DFT results

According to PET-MAD-S 1.6 (machine-learned potential), tetragonal Au2HgSnTe4 (I-42m) (remark: without LO-TO splitting) has a top zone-centre optical mode of 169 1/cm.
In the lab, unstrained CdTe (F-43m) shows a volume of 34.01 Å³/atom (diffraction). According to PBEsol, cinnabar-type CdTe (P3121) (+0.5% uniaxial strain along [1-100]) has a volume per atom of 30.4 Å^3/atom.
At the r2SCAN level, MgYPdCu (F-43m) shows a volumetric mass density of 6.309 g/cc, a mean nearest-neighbour (NN) spacing of 2.893 Å, a cell parameter a of 6.680 Å and an average distance from the Cu site to its 8 nearest neighbors of 2.893 Å.
Experimentally, unstrained ZrSSe (alloy, P-3m1) has a band gap of 1.32 eV (optical absorption). According to rVV10, ZrSSe (P2<sub>1</sub>/m) (biaxially strained by +1.5% in the (100) plane, cell otherwise fixed) has a computed bandgap of 0.57 eV.
According to PBEsol, Th<sub>2</sub>N<sub>2</sub>Se (P-3m1) (-2% [1-100] uniaxial strain) has an ε<sub>s</sub> of 21.2.
When Mg3NSb (Pm-3m) is measured, the smallest direct gap is 1.3 eV (film, 295 K, optical absorption onset). At the PBEsol0 level, Mg3NSb (Pm-3m) (at 6 GPa) shows a computed bandgap of 2.20 eV.
At the r2SCAN level, NbNi6Ge (P-6m2) shows a volumetric mass density of 9.310 g/cc, a mean nearest-neighbour (NN) spacing of 2.498 Å, a cell parameter a of 5.069 Å, a unit-cell parameter c of 4.150 Å and an average distance from the Ge site to its 12 nearest neighbors of 2.540 Å.
According to EAM (force field), Cu<sub>2</sub>Au<sub>2</sub>Ag (C2/c) ((001)-plane biaxial strain: -0.75%) has a volume per atom of 15.0 Å^3/atom.